Computed values

DyAs (space group Fm-3m, no. 225) by revPBE => formation energy per atom -1.50 eV/atom; vs experiment: formation enthalpy = -78.1 kcal/mol (NaCl structure)
linnaeite (Co3S4) by r²SCAN+D3 => formation energy per atom -0.57 eV/atom; vs experiment: formation enthalpy = -359.2 kJ/mol, or -0.5318 eV/atom (298 K)
CdSiP2 chalcopyrite by vdW-DF3-opt2 => formation energy per atom -0.20 eV/atom; vs experiment: formation enthalpy = -108.8 kJ/mol, or -0.2819 eV/atom
rutile-type ZnF2 by r²SCAN+rVV10 => formation energy per atom -2.62 eV/atom; vs experiment: formation enthalpy = -764.9 kJ/mol (298 K)
beryllonite (NaBePO4) (space group P21/c) by RPBE => formation energy per atom -2.31 eV/atom
lorandite (TlAsS2) by r²SCAN+D3 => formation energy per atom -0.33 eV/atom
PdCs2Se8 (space group I41/acd, no. 142) by revPBE => formation energy per atom -0.49 eV/atom
EuWO4 (space group I41/a) by r²SCAN+rVV10, corrected for spin-orbit coupling => formation energy per atom -2.90 eV/atom
InHf2C MAX phase (space group P63/mmc, no. 194) by vdW-DF3-opt2 => formation energy per atom -0.75 eV/atom
PbCsI2Br (space group Pnma, no. 62) by GGA-PBE => formation energy per atom -1.14 eV/atom
antifluorite Na2Te by BEEF-vdW => formation energy per atom -0.96 eV/atom; vs experiment: formation enthalpy = -343.2 kJ/mol
CaSi2B2O8 (space group Pnma) by B3LYP => formation energy per atom -2.99 eV/atom
BaB6 (space group Pm-3m, no. 221) by r²SCAN => formation energy per atom -0.51 eV/atom; vs experiment: formation enthalpy = -79.6 kcal/mol (298 K)
LuNiSi3 (space group Cmmm) by LDA => formation energy per atom -0.76 eV/atom
scheelite-type WBaO4 (space group I41/a, no. 88) by r²SCAN+rVV10 => formation energy per atom -2.90 eV/atom; vs experiment: formation enthalpy = -407.7 kcal/mol (298 K)
RhGa3 (space group P42/mnm) by r²SCAN0 => formation energy per atom -0.61 eV/atom; vs experiment: formation enthalpy = -179.6 kJ/mol, or -0.4654 eV/atom (powder, high-temperature direct synthesis calorimetry)
Bi3O4Cl (space group C2/c, no. 15) by rev-vdW-DF2 => formation energy per atom -1.35 eV/atom
MgCr2O4 (space group Fd-3m) by MS2 => formation energy per atom -2.54 eV/atom; vs experiment: formation enthalpy = -1771.1 kJ/mol, or -2.6223 eV/atom (298 K)
celestine (SrSO4) (space group Pnma, no. 62) by r²SCAN => formation energy per atom -2.40 eV/atom; vs experiment: formation enthalpy = -1453.1 kJ/mol, or -2.5101 eV/atom (298 K)
PdSe (space group P42/mbc, no. 135) by BEEF-vdW => formation energy per atom -0.30 eV/atom
A-type Pr2O3 (space group P-3m1, no. 164) by r²SCAN => formation energy per atom -3.55 eV/atom; vs experiment: formation enthalpy = -1820 kJ/mol, or -3.78 eV/atom (A-type hexagonal, 298 K)
spinel Fe2MnO4 (space group Fd-3m, no. 227), on the r2SCAN+U structure by RPA (remark: from α-Mn, ferromagnetic bcc Fe and O₂ molecules) => formation energy per atom -1.82 eV/atom; vs experiment: formation enthalpy = -1.815 eV/atom (cubic, 298 K)
Cr2SiO4 (space group Fddd, no. 70) by r²SCAN+U => formation energy per atom -2.38 eV/atom
zinc-blende GaN (space group F-43m, no. 216) by OFR2 => formation energy per atom -0.60 eV/atom; vs experiment: GaN (P63mc): formation enthalpy = -160 kJ/mol, or -0.81 eV/atom (298 K, thermochemical tables)